crystal, symmetry, system, measured, method, remark, result
CaSrSi, "Pnma, #62", -, -, DFT (PBE), -, calculated band gap 0.40 eV
Mg₂GeSiN₄, "Pc, #7", -, -, DFT (PBEsol), -, mean distance from Ge to its 4 nearest neighbours 1.865 Å
CoGa, -, "slab cut parallel to the (110) plane, thickness ~12 Å, Al replacing the outermost Ga atoms", -, DFT-LDA, -, calculated band gap 0.00 eV
CoCu2Al, R-3m, "neutral Cu vacancy, 36-atom cell, from the pure elements", -, DFT (PBEsol), -, formation energy 1.30 eV
Hf₃Si₂(100), "P4/mbm, #127", slab thickness = 7.0 Å, -, r2SCAN meta-GGA, -, work function 3.86 eV
CaHF(110), "F4̄3m, #216", slab thickness = 9.7 Å, -, DFT (PBEsol), -, ionization energy 4.80 eV
MnCdBrCl₃, -, 2D sheet, -, DFT (PBE), -, largest spin moment on one atom 4.333 μB
α-AgF2, Pbca, -, volume = 13.59 Å³/atom (diffraction), rev-vdW-DF2, -, volume 14.0 Å³/atom
In2GaTe3, Immm, "(100) surface, 6.5 Å film", -, DFT (PBE), -, surface energy 0.33 J/m2
Zn₅HgS₃Se₃, "P3m1, #156", "Mg replacing Zn (site 1 of 5), substituted fraction x = 1/15", -, DFT-LDA, -, calculated widest gap near the Fermi level 0.902 eV; calculated gap between filled and empty levels 0.902 eV
ZnBaF₄(110), "Cmc2₁, #36", slab thickness = 4.0 Å, -, PET-MAD-S 1.6 (machine-learned potential), -, surface energy 0.56 J/m2
HfSi₂N₄, "Cc, #9", "C replacing N (site 1 of 4), substituted fraction x = 1/16", -, DFT (PBE), -, largest spin moment on one atom 0.294 μB
Bi₂Te₃, "R3̄m, #166", "2D sheet, 1 layer thick", "Bi2Te3 (rhombohedral tetradymite, R-3m): band gap = 0.14 eV (film, 10 layers, 300 K, ARPES)", DFT-LDA, -, calculated band gap 0.99 eV
Pd₂GeSi(100), "Pmn2₁, #31", slab thickness = 7.0 Å, -, DFT (PBE), -, surface energy 1.18 J/m2
SnNiAg₂, "P4/nmm, #129", -, -, WC, doubtful: it includes the strain energy of another functional's geometry, formation energy -0.05 eV/atom
Nb₄TaN₅, "P6̄m2, #187", "neutral Nb-site vacancy (site 1 of 2), supercell size: 40 atoms", -, r2SCAN meta-GGA, -, density of states within about 0.4 eV of the Fermi level 0.200 states/eV per atom
ZnCdMg₂S₄, "I4̄2m, #121", "Mn replacing Zn, +1.2% (001) epitaxial strain, dopant fraction 1/4", -, SevenNet-0 (machine-learned potential), -, substitution energy 0.40 eV
GeSe₂(010), "Fdd2, #43", slab thickness = 22.1 Å, -, DFT (PBE), -, ionization energy 5.73 eV
WNbS₃Se, "P3m1, #156", "Mo replacing Nb, substituted fraction x = 1/4", -, PBE+D3(BJ), -, lattice constant a 3.235 Å; lattice constant c 12.18 Å; mean distance from the doped site to its 6 nearest neighbours 2.472 Å; change in volume per atom -1.117 %
YLaBe₃As₄, "P6̄m2, #187", -, -, DFT (PBE), -, formation energy -0.54 eV/atom
FeMnSeTe, "Pmm2, #25", "2D sheet, 2 layers thick", -, PBE+D3(BJ), -, mean distance to the nearest neighbour 2.433 Å; height between the outermost atoms 9.435 Å; mean spacing of the layers 6.005 Å
ZnO, -, "N replacing O, substituted fraction x = 1/18", -, DFT (PBE), -, lattice constant a 3.274 Å; lattice constant c 5.310 Å; mean distance from the doped site to its 4 nearest neighbours 1.956 Å; change in volume per atom -0.027 %
FeCu4Al5, P4/mmm, "Ru substituting for Fe, 1 in 4", -, WC, -, density of states within about 0.4 eV of the Fermi level 0.308 states/eV per atom
Ba5Al5Pb, P-6m2, "neutral Pb interstitial, 33-atom cell", -, PBE+D3(BJ), -, density of states within about 0.4 eV of the Fermi level 0.454 states/eV per atom
Te, "P4/mmm, #123", "substitutional Se (site 1 of 2), 6.25% Se doping", -, DFT (PBEsol), -, lattice constant a 3.142 Å; lattice constant c 3.120 Å; mean distance from the doped site to its 6 nearest neighbours 3.090 Å; change in volume per atom -1.446 %
wurtzite AlP, -, -, "AlP (zincblende, F-43m): formation enthalpy = -164.4 kJ/mol (298.15 K)", PET-OMat-S (machine-learned potential), -, formation energy -0.63 eV/atom
Al2PAs, R3m, "(11-20) surface, 17.8 Å film", -, DFT-LDA, -, electron affinity 4.60 eV
ZrTa2C3, P-3m1, "(10-10) surface, 8.3 Å film", -, DFT (PBEsol), -, density of states within about 0.2 eV of the Fermi level 0.337 states/eV per atom
Ge₅SiN₈, "I4̄, #82", "C replacing N (next to 3 Ge), substituted fraction x = 1/16", -, HSE06@PBE, -, calculated gap between filled and empty levels 2.277 eV; net spin moment of the cell 1 μB; largest spin moment on one atom 0.237 μB
IrRhO₄, "Cmmm, #65", "neutral antisite Ir on the Rh sublattice, 24-atom cell, chemical potentials of the pure elements", -, revPBE, doubtful: it includes the strain energy of another functional's geometry, formation energy 0.17 eV
Ti₂HfN₂O, "I4mm, #107", "neutral antisite Ti on the Hf sublattice, supercell size: 30 atoms", -, optB88-vdW, -, density of states within about 0.4 eV of the Fermi level 0.452 states/eV per atom
RuHfSr₂O₆, "I4/m, #87", -, -, HSE06 hybrid DFT, -, calculated band gap 0.00 eV